BLYP gives HfTiCrN<sub>3</sub> in Imm2 ((001) biaxial strain, ε = +1%) a DOS within ~0.2 eV of E<sub>F</sub> of 0.380 states/eV per atom, a spin polarisation near the Fermi level of -20.81 % and a maximum atom-resolved spin moment of 2.205 Bohr magnetons.
WC predicts that CoNiTe2 in P-3m1 (-1% uniaxial strain along [0001]) has a DOS within ~0.2 eV of E<sub>F</sub> of 0.780 states/eV per atom and an avg. Fermi velocity v<sub>F</sub> of 3.392 10⁵ m/s.
r²SCAN+rVV10 gives IrWO<sub>4</sub> in P-6m2 a DOS within ~0.2 eV of E<sub>F</sub> of 0.942 states/eV per atom.
LAK predicts that Co<sub>2</sub>NiSi<sub>2</sub> in P3m1 (using the NiCo<sub>2</sub>Ge<sub>2</sub> cell parameters) has a DOS within ~0.2 eV of E<sub>F</sub> of 0.741 states/eV per atom.
revPBE gives AgAuPt<sub>2</sub> in P2/m a DOS within ~0.2 eV of E<sub>F</sub> of 0.505 states/eV per atom and an avg. Fermi velocity v<sub>F</sub> of 6.185 10⁵ m/s.
DFT-PBE predicts that Pt<sub>3</sub>GeSi in Cmcm ((001) biaxial strain, ε = -2%) (remark: doubtful) has a DOS within ~0.2 eV of E<sub>F</sub> of 0.331 states/eV per atom and an energy difference ΔE with respect to the unstrained lattice of 6.621 meV atom⁻¹.
DFT-r2SCAN predicts that CuGaO2 in R3m has a DOS within ~0.2 eV of E<sub>F</sub> of 0.362 states/eV per atom and an avg. Fermi velocity v<sub>F</sub> of 1.739 10⁵ m/s.
vdW-DF-cx predicts that GaS in P6<sub>3</sub>/mmc has a DOS within ~0.2 eV of E<sub>F</sub> of 0.286 states/eV per atom, an avg. Fermi velocity v<sub>F</sub> of 8.298 10⁵ m/s, a shear modulus (VRH average) of 43.26 GPa, an E<sub>VRH</sub> of 107.8 GPa and an E − E(R-3m) of 201.7 meV atom⁻¹.
LAK gives NbTiO4 in Cmmm a DOS within ~0.2 eV of E<sub>F</sub> of 0.568 states/eV per atom.
DFT-PBEsol predicts that Au<sub>7</sub>GeSi in P3m1 has a DOS within ~0.2 eV of E<sub>F</sub> of 0.326 states/eV per atom.
DFT-PBEsol gives YZn5 in P6/mmm a DOS within ~0.2 eV of E<sub>F</sub> of 0.317 states/eV per atom, an intraband plasma frequency ω<sub>p</sub> (isotropic average) of 5.076 eV, an intraband plasma energy for polarisation parallel to the basal plane of 4.766 eV, an intraband plasma energy for polarisation parallel to the c axis of 5.644 eV, a directionally averaged resistivity–mean free path product of 14.22 10⁻¹⁶ Ω m² and a ρλ perpendicular to the c-axis of 15.21 10⁻¹⁶ Ω m².
DFT-PBEsol predicts that Au has a DOS within ~0.2 eV of E<sub>F</sub> of 0.283 states/eV per atom, an avg. Fermi velocity v<sub>F</sub> of 13.39 10⁵ m/s, an intraband plasma frequency ω<sub>p</sub> (isotropic average) of 8.944 eV and a directionally averaged resistivity–mean free path product of 8.345 10⁻¹⁶ Ω m². When it is measured, the plasma energy is 8.89 eV (Drude fit to optical data).
DFT-PBE gives Nb2SSe3 in P3m1 a DOS within ~0.2 eV of E<sub>F</sub> of 0.908 states/eV per atom.
DFT-PBE gives ZrN in P6<sub>3</sub>/mmc ((0001) biaxial strain, ε = -0.5%) a DOS within ~0.2 eV of E<sub>F</sub> of 0.279 states/eV per atom, an energy difference ΔE with respect to the unstrained lattice of 1.204 meV atom⁻¹ and an average in-plane stress (tensile positive) of -2.857 GPa.
DFT-r2SCAN gives β-Sn-type InSb ((001) biaxial strain, ε = +1.6%) a DOS within ~0.2 eV of E<sub>F</sub> of 0.402 states/eV per atom, an avg. Fermi velocity v<sub>F</sub> of 12.26 10⁵ m/s and an average in-plane stress (tensile positive) of 1.904 GPa.
DFT-r2SCAN predicts that Ti<sub>2</sub>CN in Pmm2 (+1.6% [010] uniaxial strain) has a DOS within ~0.2 eV of E<sub>F</sub> of 0.633 states/eV per atom, an avg. Fermi velocity v<sub>F</sub> of 2.497 10⁵ m/s, an energy difference ΔE with respect to the unstrained lattice of 3.196 meV atom⁻¹ and a uniaxial tensile stress (negative in compression) of 6.382 GPa.
DFT-r2SCAN gives NbMoN<sub>2</sub> in P-6m2 a DOS within ~0.2 eV of E<sub>F</sub> of 0.474 states/eV per atom and an avg. Fermi velocity v<sub>F</sub> of 3.812 10⁵ m/s.
DFT-PBEsol predicts that Al<sub>4</sub>NiPtCo<sub>2</sub> in P4/mmm has a DOS within ~0.2 eV of E<sub>F</sub> of 0.436 states/eV per atom.
DFT-PBE predicts that PtCo<sub>3</sub>Si<sub>4</sub> in R3 has a DOS within ~0.2 eV of E<sub>F</sub> of 0.430 states/eV per atom.
DFT-r2SCAN predicts that Ni in Fm-3m has a DOS within ~0.2 eV of E<sub>F</sub> of 1.221 states/eV per atom, an avg. Fermi velocity v<sub>F</sub> of 3.579 10⁵ m/s, a spin polarisation near the Fermi level of -77.27 % and a maximum atom-resolved spin moment of 0.732 Bohr magnetons. As measured, it has an ordered moment of 0.6 μB (for Ni, reduced to saturation at 0 K).
DFT-PBE gives Fe in Fm-3m (remark: doubtful) a DOS within ~0.2 eV of E<sub>F</sub> of 1.740 states/eV per atom and an avg. Fermi velocity v<sub>F</sub> of 3.532 10⁵ m/s.
DFT-PBE predicts that Mo<sub>2</sub>NbTi in Imm2 has a DOS within ~0.2 eV of E<sub>F</sub> of 0.869 states/eV per atom and an avg. Fermi velocity v<sub>F</sub> of 4.164 10⁵ m/s.
vdW-DF-cx gives HfNb3N4 in R-3m (at 4 GPa) a DOS within ~0.2 eV of E<sub>F</sub> of 0.389 states/eV per atom.
DFT (LDA) predicts that AlB3N3As in P3m1 has a DOS within ~0.2 eV of E<sub>F</sub> of 0.226 states/eV per atom.